DFT results

| crystal | space group | case | functional | remark | calculated band gap [eV] | experimental value |
|---|---|---|---|---|---|---|
| fcc Ar | Fm-3m | at 6 GPa | vdW-DF3-opt2 | - | 9.26 | Ar (fcc, Fm-3m) at ambient pressure: band gap = 14.15 eV |
| A-lanthanum oxide | - | - | HSE06 | - | 5.31 | band gap = 5.5 eV (optical edge) |
| Mo$_{2}$WIr$_{3}$AlGe$_{2}$ | Pm | - | HSE06 | - | 0.00 | - |
| Pd$_{3}$AuIn$_{5}$Sn$_{3}$ | Cm | - | HSE03 | - | 0.00 | - |
| In$_{4}$NPAs$_{2}$ | P3m1 | at 1 GPa | MVS | - | 0.00 | - |
| Ba$_{2}$PbTeO$_{6}$ | C2/m | - | HSE06 | doubtful: two programs disagree under PBEsol | 3.09 | - |
| Pb$_{3}$WO$_{6}$ | Fm$\bar{3}$m | at 1.5 GPa | HSE03 | - | 0.81 | - |
| Pb$_{2}$Si$_{3}$C$_{2}$Ge$_{3}$ | R3m | on the lattice of Hf2Si3C2Ge3 | MS2 | - | 0.00 | - |
| Ti$_{2}$Ta$_{2}$Cr$_{2}$C$_{3}$ | C2/m | on the lattice of Ti2Ta2Nb2C3 | optB86b-vdW | - | 0.00 | - |
| MgCd$_{3}$Zn$_{2}$O$_{6}$ | Cm | - | r2SCAN+D4 | - | 0.76 | - |
| MnRu$_{2}$Ga | R$\bar{3}$m | -1.5% biaxial strain in the (10-10) plane | HSE06 | - | 0.00 | - |
| cubic titanium trialuminide | - | - | optB88-vdW | - | 0.00 | TiAl3 (phase not stated): band gap = 0 eV (metallic, no gap) |
| cobalt(III) bromide (CoBr$_{3}$) | C2/m | - | HSE06 | - | 2.26 | - |
| Ag$_{2}$BiPO$_{6}$ | C2/m | - | M06-SX | - | 2.12 | - |
| boron nitride (BN) | P$\bar{6}$m2 | +1% uniaxial strain along [1-100] | HSE06 | - | 5.61 | unstrained BN (P-6m2): optical gap = 6.04 eV (deep-UV cryogenic micro-photoluminescence of the exciton) |
| C18H12CuS12 | P-1 | -0.75% biaxial strain in the (010) plane | HSE06+D3(BJ) | - | 0.00 | - |